formula  space group  functional  formation energy [eV per atom]  experiment
intermetallic ScNi$_2$  Fd$\bar{3}$m  rev-vdW-DF2  -0.56  formation enthalpy = -129 kJ/mol, or -0.4457 eV/atom (powder, direct synthesis calorimetry)
cotunnite-type barium iodide  -  DFT-HSE06  -2.02  formation enthalpy = -605 kJ/mol (298 K)
intermetallic CaMg$_2$Bi$_2$  P$\bar{3}$m1  vdW-DF2  -0.61  -
CaMgSi  Pnma  DFT-PBEsol  -0.47  -